Calculated properties

Within DFT (r2SCAN), Sc4NiIn3 (P4/mmm, no. 123) (magnetic moments reversed on every other (110) plane) is found to have a density of states N(E) averaged over approximately E_F ± 0.4 eV of 0.684 states/eV per atom, a highest spin moment of any atom of 0.000 μB and a total energy relative to the FM-initialised calculation of 91.16 meV per Ni atom. Within r2SCAN+rVV10, FePt3Ni2 (P-1, no. 2) (atomic ordering with P-1 symmetry) is found to have a density of states N(E) averaged over approximately E_F ± 0.4 eV of 0.766 states/eV per atom, a DOS spin polarization near E_F of -55.90 % and a highest spin moment of any atom of 3.390 μB. Within DFT-PBEsol, AlIn2Sb3 (Imm2, no. 44) (under uniaxial strain of +2% in the [100] direction, other dimensions fixed) is found to have a density of states N(E) averaged over approximately E_F ± 0.4 eV of 0.351 states/eV per atom, a strain energy E_s of 4.500 meV atom⁻¹ and a uniaxial stress (tension positive) of 2.747 GPa. V3As2 (P4/m, no. 83) (-4.5% (110) biaxial strain, out-of-plane dimension fixed) was studied in DFT-PBEsol, where its density of states N(E) averaged over approximately E_F ± 0.4 eV equals 0.781 states/eV per atom, its DOS spin polarization near E_F equals 4.26 %, its highest spin moment of any atom equals 0.375 μB and its mean biaxial stress (tension positive) equals -21.64 GPa. Hf4Zn2Sn5 (P2/m, no. 10) was studied in DFT-PBEsol, where its density of states N(E) averaged over approximately E_F ± 0.4 eV equals 0.568 states/eV per atom. Within DFT-PBEsol, Sr2N2S (C2/c, no. 15) is found to have a density of states N(E) averaged over approximately E_F ± 0.4 eV of 0.557 states/eV per atom. MnPd4 (P-1) (-0.5% uniaxial strain along [010]) was studied in DFT (LDA), where its density of states N(E) averaged over approximately E_F ± 0.4 eV equals 1.122 states/eV per atom and its highest spin moment of any atom equals 3.807 μB. RuPt (Pmma) was studied in hybrid DFT (HSE06), where its density of states N(E) averaged over approximately E_F ± 0.4 eV equals 1.073 states/eV per atom. Within DFT-PBEsol, In5BN5Sb (Cm) is found to have a density of states N(E) averaged over approximately E_F ± 0.4 eV of 0.161 states/eV per atom. MoFeGa (Imm2, no. 44) (uud state) was studied in WC, where its density of states N(E) averaged over approximately E_F ± 0.4 eV equals 0.731 states/eV per atom, its highest spin moment of any atom equals 0.000 μB and its energy difference E − E(ferromagnetic start) equals 0.000 meV per Fe atom. Within rev-vdW-DF2, Hf2Pt3S5Se5 (P3m1, no. 156) is found to have a density of states N(E) averaged over approximately E_F ± 0.4 eV of 0.206 states/eV per atom. Within BEEF-vdW, Nb5WC3N3 (P3m1, no. 156) (-1.5% (10-10) biaxial strain) is found to have a density of states N(E) averaged over approximately E_F ± 0.4 eV of 0.381 states/eV per atom. Y3P2Bi (P-3m1, no. 164) (2 GPa) was studied in WC, where its density of states N(E) averaged over approximately E_F ± 0.4 eV equals 0.256 states/eV per atom. MoCo2Al (Fm-3m, no. 225) (↑↑↓↓ spin order) was studied in DFT (r2SCAN), where its density of states N(E) averaged over approximately E_F ± 0.4 eV equals 0.583 states/eV per atom, its highest spin moment of any atom equals 1.496 μB and its energy relative to the state initialized with parallel spins equals 99.56 meV per Co atom. thiospinel NiRh2S4 was studied in DFT-PBEsol, where its density of states N(E) averaged over approximately E_F ± 0.4 eV equals 0.586 states/eV per atom. PdNi4Cu4In3 (P3m1) (at 6 GPa) was studied in AM05, where its density of states N(E) averaged over approximately E_F ± 0.4 eV equals 0.523 states/eV per atom. Zn2SnGeAs4 (Ama2) was studied in DFT-PBEsol, where its density of states N(E) averaged over approximately E_F ± 0.4 eV equals 0.131 states/eV per atom and its energy relative to the I-4 ordering equals 31.39 meV atom⁻¹. Within hybrid DFT (HSE06), Mn2Ga5 (P4/mbm, no. 127) (-4.5% (001) biaxial strain, out-of-plane dimension fixed) is found to have a density of states N(E) averaged over approximately E_F ± 0.4 eV of 0.288 states/eV per atom, a DOS spin polarization near E_F of -15.68 % and a highest spin moment of any atom of 3.318 μB. Experimentally, unstrained Mn2Ga5 (P4/mbm) has an ordered moment of 1.777 μB (for Mn, neutron diffraction). PtSbS (P213, no. 198) was studied in DFT (LDA), where its density of states N(E) averaged over approximately E_F ± 0.4 eV equals 0.422 states/eV per atom. Ti13Fe3 (Amm2) was studied in DFT (r2SCAN) (remark: doubtful: the cells may differ in a second way, such as a distortion that only some of them made, so their differences needn't come from the stated change), where its density of states N(E) averaged over approximately E_F ± 0.4 eV equals 1.063 states/eV per atom. Within hybrid DFT (HSE06), Ga3Al3N4Sb2 (P3m1, no. 156) is found to have a density of states N(E) averaged over approximately E_F ± 0.4 eV of 0.151 states/eV per atom. Within DFT (r2SCAN), TaOsP (Pnma, no. 62) is found to have a density of states N(E) averaged over approximately E_F ± 0.4 eV of 0.323 states/eV per atom. Ta3Pb (I-42m, no. 121) was studied in r2SCAN+SOC, where its density of states N(E) averaged over approximately E_F ± 0.4 eV equals 0.559 states/eV per atom. Hf3ZrSe3Te5 (P3m1, no. 156) (4 GPa) was studied in vdW-DF-cx, where its density of states N(E) averaged over approximately E_F ± 0.4 eV equals 0.264 states/eV per atom. Ta3VMn4Co8 (Pm-3m, no. 221) was studied in rMS-RPBEl, where its density of states N(E) averaged over approximately E_F ± 0.4 eV equals 0.514 states/eV per atom, its DOS spin polarization near E_F equals 63.23 % and its highest spin moment of any atom equals 3.486 μB. Cr2NiAu (P4/mmm, no. 123) was studied in hybrid DFT (HSE06), where its density of states N(E) averaged over approximately E_F ± 0.4 eV equals 0.483 states/eV per atom, its DOS spin polarization near E_F equals -15.40 % and its highest spin moment of any atom equals 3.532 μB. Within DFT (r2SCAN), Zr3TiSb2As2 (P-6m2, no. 187) (ordering with P3m1 symmetry, 15% of pairs unlike) (remark: doubtful: a label or description may not fit the structure that was computed) is found to have a density of states N(E) averaged over approximately E_F ± 0.4 eV of 0.372 states/eV per atom and a total energy with respect to the P3m1 configuration with 20% unlike-atom pairs of 0.976 meV atom⁻¹. Co2AlSi (Fm-3m) (spins alternating (111) planes) was studied in OFR2, where its density of states N(E) averaged over approximately E_F ± 0.4 eV equals 0.771 states/eV per atom, its highest spin moment of any atom equals 0.000 μB and its total energy with respect to the ferromagnetically initialised solution equals 88.05 meV per Co atom. Within vdW-DF-cx, Ti2TaMoGeSi (Pm, no. 6) (under +3.6% shear between [001] and [010]) is found to have a density of states N(E) averaged over approximately E_F ± 0.4 eV of 0.700 states/eV per atom. Ir2Ni (Cmcm, no. 63) was studied in hybrid DFT (HSE06), where its density of states N(E) averaged over approximately E_F ± 0.4 eV equals 0.747 states/eV per atom. Within DFT (LDA), Fe2Ir3 (C2/m) (spins up-up-down) is found to have a density of states N(E) averaged over approximately E_F ± 0.4 eV of 1.215 states/eV per atom, a DOS spin polarization near E_F of -3.66 % and a highest spin moment of any atom of 2.012 μB. In2B4PSb5 (P3m1, no. 156) (-0.75% (0001) biaxial strain) was studied in DFT (LDA), where its density of states N(E) averaged over approximately E_F ± 0.4 eV equals 0.334 states/eV per atom.